Calculated properties

potassium astatide (No. 225) by r2SCAN+rVV10 → calculated band gap 3.57 eV
Cs₂MgSe₂O₆ (No. 166) by HSE06 hybrid DFT → calculated band gap 6.00 eV
BeMgSi₂As₄ (No. 82) by GW (G0W0@r2SCAN) → calculated band gap 2.07 eV
InNaRb₂O₃ (No. 67) by HSE06 hybrid DFT → calculated band gap 3.25 eV
sodium tantalum oxide (No. 63) by HSE06 hybrid DFT → calculated band gap 3.91 eV; vs experimental value: NaTaO3 (perovskite): band gap 4.0 eV (approximate value)
Bi₄GeTe₇ (No. 164) by GW (G0W0@r2SCAN) → calculated band gap 0.99 eV; vs experimental value: band gap 0.21 eV (powder, temperature dependence of resistivity in the intrinsic region)
Cr₂ScRb₃S₆ (No. 12) by HSE06 hybrid DFT → calculated band gap 2.58 eV
SbAsTe₃ (No. 12) by HSE06 hybrid DFT → calculated band gap 0.49 eV
BePbKBr₅ (No. 15) by r2SCAN+rVV10 → calculated band gap 3.51 eV
CsAg2Sc3Te6 (C2/m) by r2SCAN+rVV10 → calculated band gap 0.53 eV
Ir₂ScSi₂ (No. 129) by r2SCAN meta-GGA → calculated band gap 0.00 eV
C9H9N5O (P-1) by HSE06 hybrid DFT → calculated band gap 2.47 eV
Sc4Sb2AsP (P2/m) by HSE06 hybrid DFT → calculated band gap 0.00 eV
TaCuPS₅ (No. 2) by HSE06 hybrid DFT → calculated band gap 1.06 eV
NaTbSnCl6 (P-31c) by HSE06 hybrid DFT (remark: 4f levels left out) → calculated band gap 4.11 eV
Th₂H₂Se₃ (No. 71) by HSE06 hybrid DFT → calculated band gap 1.53 eV